Simulation summary

Within SevenNet-l3i5 (machine-learned potential), ScBN2 (P3m1) is found to have a lowest optical-branch frequency at the BZ center (negative for an imaginary mode) of 179.7 cm⁻¹. Measurements on ZnO (wurtzite, P63mc) at ambient pressure find a band gap of 3.44 eV (low temperature). tetragonal ZnO (P4$_2$/mnm, #136) (under 1.5 GPa) was studied in PBE, where its calculated energy band gap equals 0.92 eV. Within PBE, EuAl2Si2 (P-3m1) (+0.5% uniaxial strain along [0001]) is found to have a highest spin magnetic moment among all atomic sites of 6.502 μ_B, an E$_{strain}$ of 0.099 meV/atom and a stress along the uniaxial loading direction (positive for tension) of 0.420 GPa. trigonal PbGe$_7$ (P3m1, #156) was studied in MACE-MPA-0 (machine-learned potential) (remark: without LO-TO splitting), where its highest optical phonon frequency at Γ equals 259 cm⁻¹. Within MACE-MPA-0 (machine-learned potential), tetragonal ScNbO$_4$ (P$\bar{4}$m2, #115) (remark: without LO-TO splitting) is found to have a highest optical phonon frequency at Γ of 613 cm⁻¹. Within PBE, tetragonal ordered Ga$_{0.5}$Al$_{0.5}$P (P$\bar{4}$m2, #115) is found to have an average volume per atom of 20.9 A^3/atom. tetragonal YInN$_2$ (P4/mmm, #123) was studied in r2SCAN, where its average volume per atom equals 13.8 A^3/atom. LiNO₃ (R-3c) was studied in CHGNet 0.3.0+D3(BJ) (machine-learned potential), where its average volume per atom equals 9.7 A^3/atom. Within r2SCAN, Ni3Cu3Sn2 (Pm) is found to have an average volume per atom of 13.2 A^3/atom. Sr2SbTaO6 (I4/m) was studied in SevenNet-0 (machine-learned potential), where its average volume per atom equals 14.7 A^3/atom. CLYC (Cs$_2$LiYCl$_6$) (uniaxial strain ε = +1% along [110]) was studied in optB88-vdW, where its electron effective mass m* equals 1.47 m_0. Within PET-OMat-S (machine-learned potential), a two-dimensional (2D) nanosheet of VSnS$_4$ (uniaxial strain ε$_{yy}$ = +1%, y in-plane and ⊥ shortest lattice vector) is found to have an E$_{strain}$ of 0.783 meV/atom and an in-plane uniaxial stress (+ tensile, − compressive) of 0.669 N/m. Experiment gives unstrained MgF2 (P42/mnm) a band gap of 12.2 eV. Within GW (G₀W₀@PBE), rutile MgF2 (P42/mnm) (-3% uniaxial strain along [100]) is found to have a calculated energy band gap of 11.44 eV. CsH2SbO4 (P21) (-1.5% biaxial strain in the (001) plane) was studied in PBE (remark: doubtful), where its hole conductivity effective mass (directional harmonic mean) equals 7.724 m_0. trigonal ordered Al$_{0.5}$Ga$_{0.5}$N (P3m1, #156) was studied in HSE06, where its calculated minimum direct band gap equals 4.171 eV. rhombohedral ordered Mg$_{0.5}$Zn$_{0.5}$O (R$\bar{3}$m, #166) (uniaxial strain ε = -0.75% along [0001]) was studied in PBEsol, where its average transverse strain equals 0.183 %. Within MACE-MPA-0 (machine-learned potential), hexagonal Sn$_2$InN (P6$_3$/mmc, #194) is found to have an average volume per atom of 21.8 A^3/atom. Within MACE-MPA-0 (machine-learned potential), monoclinic ordered W$_{0.125}$Mo$_{0.875}$ (P2/m, #10) (remark: without LO-TO splitting) is found to have a highest optical phonon frequency at Γ of 236 cm⁻¹. Within WC, trigonal Sr$_3$MgNb$_2$O$_9$ (P$\bar{3}$m1, #164) (remark: doubtful) is found to have a hole conductivity effective mass (directional harmonic mean) of 1.236 m_0. Within LDA, monoclinic NaVO$_2$ (C2/m, #12) (remark: doubtful: it includes the strain energy of another functional's geometry) is found to have a ΔE$_f$ of -2.35 eV per atom. orthorhombic SrNiBO$_4$ (Ccc2, #37) was studied in PBE+U, where its calculated gap between occupied and unoccupied bands at the sampled k-points (may overestimate the band gap, reported as 0 below 0.1 eV) equals 1.80 eV. rhombohedral ZnNi$_3$O$_4$ (R$\bar{3}$m, #166) (biaxial ε$_∥$ = +2%, (0001) plane) was studied in PBEsol+U, where its highest spin magnetic moment among all atomic sites equals 1.709 μ_B. cubic Rh$_2$Bi (Fm$\bar{3}$m, #225) was studied in r2SCAN, where its ΔE$_f$ equals 0.10 eV per atom. Within revPBE+D3(BJ), a two-dimensional (2D) nanosheet of AgP$_2$BiSe$_6$ (biaxially strained in plane by -3%) is found to have a hole conductivity effective mass (directional harmonic mean) of 1.237 m_0. Within PBEsol, Ce2ZrO6 (P-3m1) is found to have a ΔE$_f$ of -3.47 eV per atom. Within PBEsol, ZnSe (biaxial ε$_∥$ = -2.25%, (110) plane) is found to have a lowest optical-branch frequency at the BZ center (negative for an imaginary mode) of 216.1 cm⁻¹. CsFeW2O8 (P-3c1) was studied in r2SCAN, where its net magnetization equals 0.42 μ_B/atom. Within GW (G₀W₀@PBE), tetragonal ordered Mg$_{0.5}$Hg$_{0.5}$S (P$\bar{4}$m2, #115) (biaxial ε$_∥$ = -3.6%, (001) plane) is found to have a calculated energy band gap of 1.96 eV. Within PBEsol, rhombohedral LiBi$_6$Se$_8$ (R$\bar{3}$, #148) is found to have a ΔE$_f$ of -0.32 eV per atom. When TaNi3 (Pmmn) is measured, the volume is 12.22 Å³/atom (diffraction). orthorhombic TaNi$_3$ was studied in PBE, where its average volume per atom equals 12.4 A^3/atom. Within GLLB-SC, orthorhombic Si$_2$GeO$_6$ (C222, #21) (under 10 GPa) (remark: doubtful) is found to have a hole conductivity effective mass (directional harmonic mean) of 3.017 m_0. Within revPBE, α-NaAlO$_2$ (under uniaxial strain of +1% in the [1$\bar{1}$00] direction, other dimensions fixed) is found to have an electron effective mass m* of 0.39 m_0.